| compound | space group | case | method | result | measured |
|---|---|---|---|---|---|
| Cu₃Se₂ (copper selenide) | P4mm, No. 99 | - | r²SCAN | DOS within ~0.2 eV of EF 0.519 states/eV per atom | - |
| body-centered cubic K | - | - | GGA-PBEsol | DOS within ~0.2 eV of EF 0.734 states/eV per atom; Fermi-surface average of vF 8.370 10⁵ m/s; isotropic shear modulus μ (Hill approximation) 1.32 GPa; E_VRH 3.54 GPa; c11 4.21 GPa; c12 3.49 GPa | shear modulus = 0.9 GPa (Voigt-Reuss-Hill average of measured elastic constants), Young's modulus = 3.4 GPa, C11 = 3.7 GPa (300 K), C12 = 3.14 GPa (A2, single crystal, 298 K, adiabatic) |
| PdNiGeSi | P2₁/m, No. 11 | - | GGA-PBEsol | DOS within ~0.2 eV of EF 0.368 states/eV per atom | - |
| WMo2 | C2/m | +2% biaxial strain in the (001) plane, other dimensions held | GGA-PBE | DOS within ~0.2 eV of EF 0.556 states/eV per atom | - |
| Sn₅C₃ (tin carbide) | P4̄3m, No. 215 | - | LDA | DOS within ~0.2 eV of EF 0.230 states/eV per atom | - |
| Cu2ZrP2 | P-3m1 | +1.2% uniaxial strain along [0001] | r²SCAN | DOS within ~0.2 eV of EF 0.125 states/eV per atom | - |
| Ag-Cu-Sn compound Ag₅CuSn₂ | Pmm2, No. 25 | [100] axis strained uniaxially by -1.5% | GGA-PBE | DOS within ~0.2 eV of EF 0.301 states/eV per atom; σ_uniaxial (tensile > 0) -1.038 GPa | - |
| Nb-Mo compound NbMo | Cmmm, No. 65 | [010]–[001] shear strain: +3.6% | GGA-PBE | DOS within ~0.2 eV of EF 0.640 states/eV per atom; Fermi-surface average of vF 7.364 10⁵ m/s; elastic strain energy 7.927 meV per atom; τ 4.123 GPa | - |